Q: What does HSE06+D3 give for cinnabar-type mercury monoxide (+2% [11-20] uniaxial strain) (remark: doubtful: two programs disagree under rev-vdW-DF2)?
A: The lattice constant a is 3.676 Å, the lattice constant c is 8.828 Å, the mean distance to the nearest neighbour is 2.030 Å, the shortest distance from O to its first shell of neighbours is 2.029 Å and the longest distance from O to its first shell of neighbours is 2.030 Å.
When unstrained HgO (P3121) is measured, a = 3.577, c = 8.681 Å (diffraction).